First-principles data

Formula & Space group & Case & Theory & Result & expt. \\
\hline
tetragonal Al$_{2}$CuAgSe$_{4}$ & I-42m & - & r²SCAN & modulus of elasticity in shear 23 GPa; modulus of elasticity 63 GPa & - \\
orthorhombic YGe$_{3}$ & Cmcm & - & r²SCAN & volume 21 Å³/atom & - \\
orthorhombic CdYCsSe$_{3}$ & Cmcm & - & HSE & calculated electronic band gap 3.1 eV & optical gap 2.54 eV (for light along the 11.1 Å axis, at an unstated temperature, by optical absorption, on a single crystal) \\
monoclinic Pt$_{8}$Si$_{2}$B & C2/m & (010) surface plane & r²SCAN & surface energy per unit area 1.8 J/m2 & - \\
ZrTi2N2 & P-3m1 & - & r²SCAN, with independent particles & optical constant k of the film at 365 nm 2.67; thin-film refractive index (n) at λ = 365 nm 1.69 & - \\
monoclinic zinc orthotitanate & C2/m & (201) surface plane & r²SCAN & surface energy per unit area 0.9 J/m2 & - \\
tetragonal Zr$_{2}$HfSi$_{2}$ & P4/mbm & (111) surface plane & r²SCAN & work function φ 4.1 eV & - \\
rhombohedral tin disulfide & R-3m & - & r²SCAN & r2SCAN λ$_{ep}$ at 0.1 e⁻/atom doping 1.01; Allen-Dynes logarithmic average frequency ω$_{ln}$ for n-type doping of 0.1 carriers per atom, calculated with r2SCAN 17.3 meV; anisotropic T$_{c}$ at a doping of 0.1 electrons per atom (r2SCAN) 14.7 K; SC transition temperature (r2SCAN, electron-doped, 0.1 e⁻/atom) 14.8 K & - \\
monoclinic Sn$_{3}$SrS$_{4}$ & Pm & - & r²SCAN & high-frequency dielectric constant ε$_{∞}$ (r2SCAN) 10.96 & - \\
rhombohedral In$_{2}$BaI$_{6}$ & R3 & - & r²SCAN+rVV10 & ΔH$_{f}$ -1.0 eV atom⁻¹ & - \\
monoclinic RuLaCa$_{2}$O$_{6}$ & P2$_{1}$ & - & HSE & calculated minimum direct band gap 2.88 eV & - \\
β-SnSe & Cmcm & - & HSE06 with spin-orbit coupling & calculated electronic band gap 0.5 eV & SnSe (orthorhombic distorted rocksalt): band gap 0.9 eV \\